DFT results

| Crystal | Space group | Method | Remark | net magnetic moment μ [μB/atom] | experiment |
|---|---|---|---|---|---|
| strontium nickel fluoride SrNiF4 | #36 | r2SCAN+U | - | 0.00 | - |
| praseodymium copper iron oxide Pr2CuFeO6 | #14 | r2SCAN+U+rVV10 | 4f moments left out | 0.30 | - |
| CaY6Si2S14 | #143 | r²SCAN | - | 0.00 | - |
| pyrophosphoryl fluoride (P2O3F4) | #63 | HSE06+D3 | - | 0.00 | - |
| Sb3AsS6 | #26 | r2SCAN+rVV10 | - | 0.00 | - |
| FeSi-type manganese monosilicide | - | r²SCAN | - | 1.01 | saturation moment per atom = 0.2 μB (cubic B20, single crystal, SQUID magnetometry) |
| zinc chloride (ZnCl2) | #122 | r²SCAN | - | 0.00 | - |
| lanthanum tin silicide La3SnSi | #65 | r²SCAN | - | 0.00 | - |
| Cs2TiGe3O9 | P63/m | HSE | - | 0.00 | - |
| gadolinium yttrium oxide Gd3YO6 | #206 | r²SCAN | - | 0.00 | - |
| Au2GaBO4 | #82 | r²SCAN | - | 0.00 | - |
| Y2HfO5 | Cmcm | r²SCAN | - | 0.00 | - |